Calculations on CaZnSeTe in R3m (at 6 GPa) with PBEsol yield a ΔV/V of -8.789 %.
With r2SCAN, we obtain for Li2CuInAs2 in #160 (at 10 GPa) a near-Fermi-level density of states (DOS, window half-width ≈ 0.2 eV) of 0.016 states/eV per atom.
With PBE, we obtain for Cs<sub>3</sub>Cl<sub>2</sub>Br in Immm, no. 71 (uniaxially strained by -3.6% along [100]) a strain energy of 2.521 meV per atom and a uniaxial stress σ (positive in tension) of -0.431 GPa.
With PBE, we obtain for Co<sub>3</sub>NiB<sub>2</sub> in Fmm2, no. 42 a net spin moment of 0.45 μB/atom.
With PBE, we obtain for PbZrO3 in Amm2 a cell volume per atom of 15.0 A^3/atom. Measurements on PbZrO3 (Amm2) find a volume of 14.36 Å³/atom (diffraction).
With PBEsol, we obtain for NaScPd<sub>6</sub>O<sub>8</sub> in Pm-3, no. 200 a mass density of 7.548 g cm⁻³, a mean nearest-neighbour (NN) spacing of 2.071 Å and a lattice constant a of 5.683 Å.
Calculations on ScRh<sub>3</sub>Co<sub>3</sub>P<sub>4</sub> in Pm, no. 6 with PBEsol yield a minimum distance from Co to its nearest neighbors of 2.167 Å and a maximum first-shell bond length around cobalt of 2.815 Å.
Calculations on Hg<sub>4</sub>CBr<sub>4</sub> in I4/mmm, no. 139 (in the unit cell of Cd<sub>4</sub>CBr<sub>4</sub>) with PBE (remark: doubtful) yield a near-Fermi-level density of states (DOS, window half-width ≈ 0.2 eV) of 0.167 states/eV per atom.
With PBE, we obtain for Sn<sub>2</sub>SbTaO<sub>6</sub> in I4/m, no. 87 a mass density of 7.206 g cm⁻³, a mean nearest-neighbour (NN) spacing of 2.147 Å, a lattice constant a of 5.870 Å, a lattice parameter c of 8.509 Å and a mean bond length between the Sn site and its 4 nearest neighbours of 2.585 Å.
With PBE, we obtain for NiCu in Pm-3m, no. 221 an enthalpy of formation of 0.08 eV atom⁻¹.
With PBE+D3, we obtain for Cd<sub>6</sub>Te<sub>5</sub>Se in P31m, no. 157 a hole effective mass (harmonic mean over directions) of 0.160 mₑ.
With r2SCAN, we obtain for an ultrathin sheet of Ga<sub>3</sub>P<sub>2</sub>N an ionization potential of 5.12 eV.
With PBEsol, we obtain for Mo<sub>2</sub>Rh<sub>3</sub> in P-3m1, no. 164 (under 10 GPa pressure) a cell volume per atom of 13.9 A^3/atom.
With PBEsol, we obtain for ZrWC<sub>2</sub> in P-6m2, no. 187 (biaxial ε<sub>∥</sub> = -1.2%, (0001) plane) a near-Fermi-level density of states (DOS, window half-width ≈ 0.2 eV) of 0.635 states/eV per atom, a ⟨v<sub>F</sub>⟩ of 3.233 10⁵ m/s, a strain energy of 6.716 meV per atom and a mean in-plane stress (negative in compression) of -7.473 GPa.
With PET-OMat-S (machine-learned potential), we obtain for TaNbRu2 in P4/mmm (-1.6% biaxial strain in the (001) plane) a strain energy of 7.978 meV per atom and a mean in-plane stress (negative in compression) of -4.965 GPa.
Calculations on Ti<sub>2</sub>MoPt in Fm-3m, no. 225 with EAM (force field) yield a cell volume per atom of 16.6 A^3/atom.
Calculations on MnNiCl4 in Cmmm with PBE yield a cell volume per atom of 20.7 A^3/atom.
With WC, we obtain for PtPdNi2 in P4mm a near-Fermi-level density of states (DOS, window half-width ≈ 0.2 eV) of 1.407 states/eV per atom, a ⟨v<sub>F</sub>⟩ of 2.655 10⁵ m/s, a spin polarization near the Fermi level of -59.42 % and a maximum local spin moment of 0.823 μ_B.
Calculations on B1 chromium mononitride with PBEsol (remark: not the ground state) yield a net spin moment of 0.93 μB/atom.
Calculations on Ti<sub>3</sub>VC<sub>2</sub>N<sub>2</sub> in Cm, no. 8 (biaxial ε<sub>∥</sub> = -2.4%, (001) plane) with GFN1-xTB (tight binding) yield a strain energy of 14.37 meV per atom and a mean in-plane stress (negative in compression) of -11.49 GPa.
With LDA, we obtain for wurtzite indium(III) antimonide in P6<sub>3</sub>mc, no. 186 a wavenumber of the lowest-lying optical phonon at the Brillouin zone centre (negative if imaginary) of 29.16 cm^-1.
Calculations on Zn<sub>6</sub>S<sub>2</sub>SeTe<sub>3</sub> in Cm, no. 8 with PBEsol yield an enthalpy of formation of -0.47 eV atom⁻¹.
With SevenNet-l3i5 (machine-learned potential), we obtain for potassium antimonide in P6<sub>3</sub>/mmc, no. 194 (biaxial ε<sub>∥</sub> = +2%, (0001) plane) a strain energy of 3.488 meV per atom and a mean in-plane stress (negative in compression) of 0.619 GPa.
Calculations on CuSbSeTe in P3m1, no. 156 with PBE yield an enthalpy of formation of -0.04 eV atom⁻¹.
Calculations on H<sub>2</sub>NbBiO<sub>6</sub> in R-3, no. 148 with SevenNet-l3i5 (machine-learned potential) yield an enthalpy of formation of -1.18 eV atom⁻¹.
Calculations on gallium vanadate in I-4m2, no. 119 with PBE yield a cell volume per atom of 11.3 A^3/atom.
Calculations on Ca2RuO4 in Cmce (-0.75% uniaxial strain along [010]) with PBEsol yield a net spin moment of 0.16 μB/atom.
Calculations on TaZr<sub>2</sub>C<sub>3</sub> in I4/mmm, no. 139 (in the unit cell of TaZr<sub>2</sub>N<sub>3</sub>) with revTPSS yield a near-Fermi-level density of states (DOS, window half-width ≈ 0.2 eV) of 0.228 states/eV per atom.
With HSE06@PBE, we obtain for ordered Mg<sub>0.5</sub>Cd<sub>0.5</sub>Ca<sub>4</sub>Se<sub>5</sub> in P3m1, no. 156 a calculated direct band gap of 1.987 eV.
With PBE, we obtain for cubic Na2YAuF6 in #225 an enthalpy of formation of -2.53 eV atom⁻¹.
Calculations on Li2InSb in P4/mmm (+0.8% biaxial strain in the (001) plane) with SCAN (remark: doubtful: the k-mesh, or the interpolation on it, may be too coarse) yield a cell volume per atom of 20.0 A^3/atom.
With PBEsol, we obtain for W2MoO9 in Cmmm (+3% biaxial strain in the (010) plane) a cell volume per atom of 15.7 A^3/atom.